GaBBi2 (P3m1)
functional: DFT (PBE)
density of states within about 0.2 eV of the Fermi level: 0.234 states/eV per atom
mean Fermi velocity: 4.358 10⁵ m/s

TiO2 (titania) (P42/nmc), on the lattice of HfO2
functional: DFT (PBE)
mean electron mass: 0.71 electron masses
observed: unstrained TiO2 (anatase, I41/amd): electron mass = 1 m_e (smallest effective mass, slightly oxygen-deficient)

W3N8 (Cmmm), -1% biaxial strain in the (100) plane
functional: rev-vdW-DF2
density of states within about 0.4 eV of the Fermi level: 0.730 states/eV per atom

Pb3ZrTi2O9 (P4mm)
functional: SevenNet-l3i5 (machine-learned potential)
remark: doubtful: it relaxed to a cell whose proportions differ from the given one's by over 8%
volume: 15 Å³ per atom

BiVN2F2 (Cmmm), +4.5% shear strain between [001] and [100]
functional: DFT-LDA
net moment: 0.2 μB per atom

NaLiBi2O6 (R3), on the lattice of NaLiNb2O6
functional: DFT (PBEsol)
remark: doubtful
hole mass (harmonic mean over directions): 3.011 m_e

La4Zr3O12 (R-3)
functional: MACE-MPA-0 (machine-learned potential)
volume: 14 Å³ per atom

B1 indium(III) nitride, +0.8% uniaxial strain along [001]
functional: MACE-MPA-0 (machine-learned potential)
remark: without LO-TO splitting
top optical phonon: 222 cm⁻¹
observed: InN (F-43m): highest zone-centre phonon = 457 cm⁻¹ (film, Raman scattering)

β-iron monoboride, spins alternating (010) planes
functional: AM05
volume: 8 Å³ per atom
observed: FeB (Pnma): volume = 8.23 Å³/atom (300 K, diffraction)

Ge2SSe (Pmn21)
functional: r2SCAN+rVV10
lowest optical phonon at the zone centre (negative if imaginary): 38.55 cm⁻¹

Pb2ZrTiO6 (PZT 50/50) (P4mm), -1% uniaxial strain along [110]
functional: DFT (PBE)
calculated smallest direct gap: 2.868 eV

CaCO3 (calcium carbonate) (Pnma)
functional: DFT (PBEsol)
remark: doubtful
hole mass (harmonic mean over directions): 2.596 m_e